Calculated properties

[DFT-r2SCAN] As1 Ba4 Bi3 Cd2 [Cm, #8]: volume per atom = 38.5 Å3/atom
[DFT-PBEsol] Al2 Cu3 O6 Sc1 [C2/m, #12]: volume per atom = 10.8 Å3/atom
[DFT-PBEsol] Be5Co [F-43m]: volume per atom = 7.9 Å3/atom
[DFT-r2SCAN] As1 Nb1 Ru1 [F-43m, #216]: volume per atom = 17.4 Å3/atom
[GFN1-xTB (tight binding)] hexagonal close-packed elemental rhodium, pressure: 8 GPa: volume per atom = 13.9 Å3/atom; vs observed: Rh (Fm-3m) at ambient pressure: volume = 13.75 Å³/atom (diffraction)
[PET-MAD-S 1.6 (machine-learned potential)] RaAlInTe4 [I222]: volume per atom = 39.3 Å3/atom
[AM05] K2C4N4IBr [C2/m]: volume per atom = 26.3 Å3/atom
[vdW-DF3-opt1] Ag1 Au1 Se2 [C2/m, #12]: volume per atom = 22.1 Å3/atom
[DFT-PBEsol] O8 P1 Sc2 V1 [I-4m2, #119]: volume per atom = 11.1 Å3/atom
[DFT-PBEsol] Mg5 Zr1 [P2/m, #10]: volume per atom = 21.9 Å3/atom
[r2SCAN+rVV10] B1 Ca1 Ir1 [P-6m2, #187]: volume per atom = 16.7 Å3/atom
[r2SCAN+D3(BJ)] CdGePBi [I212121]: volume per atom = 27.4 Å3/atom